Computed values

## hexagonal UPt₃
HISS results
calculated bandgap energy: 0.0 eV
measured: band gap 0 eV (a metal, no gap)

## Sr₂CoCuP₂ (space group P-6m2, #187)
MACE-MPA-0 (machine-learned potential) results
lowest Γ-point phonon frequency excluding acoustic modes (imaginary reported as negative): 82.58 cm^-1

## MgPd₂Sb (space group Fm-3m, #225), Sn(Sb) defect, substituted fraction x = 1/8
DFT (r2SCAN) results
substitution energy: -0.3 eV

## ordered V₂Hf₀.₅Ti₀.₅O₅ (space group Amm2, #38), neutral Vac(O) defect (next to 1 Hf and 2 V), calculated in a cell of 48 atoms
DFT-PBEsol results
remark: doubtful: two programs disagree under PBEsol
density of electronic states g(E) within roughly 0.4 eV on either side of the Fermi level: 0.621 states/eV per atom
spin polarisation of the electronic states near the Fermi level: 93.35 %
net μ_spin per cell: 24 μB